Calculated properties

crystal	space group	system	functional	result	measured
SrFe2Se4	I4/m	-	r2SCAN linear response	width of the magnon spectrum calculated by linear response 212 meV; Weiss constant θ from linear-response Jij -1900 K; spin-wave velocity (linear response) 99.9 km s⁻¹	-
ReOs6	P6_3/m	-	r2SCAN	magnetic moment per atom 0.0 μB per atom	-
Li2AuTaTe4	I222	-	r2SCAN+rVV10	density 6.47 g/cc; decomposition energy ΔEd (compound minus competing phases) 65 meV atom⁻¹; atomization energy per atom 3.73 eV atom⁻¹	-
rock-salt potassium hydride	-	-	r2SCAN	atomic volume 23 A^3/atom	volume = 23.15 Å³/atom (diffraction)
CsFe2OCl5	P4/mmm	element: Fe	r2SCAN+U+V (U and V by linear response)	energy gap at the r²SCAN+U+V level 2.58 eV	-
Li3Mn2Fe3O8	R-3m	-	r2SCAN+U	atomic volume 10 A^3/atom	-
Sr3Au3Sb4	I-43d	-	PBE	formation energy per atom -0.7 eV atom⁻¹	-
LaNiO3	Pnma	j: 0.3, double counting: following, kelvin: 600	PBEsol+DMFT at 600 K with J = 0.3 eV	relative DMFT spectral weight of the magnetic ions at the poorer gap edge (taken as 0 for no gap or a gap set by a wide band) 0.0 %	-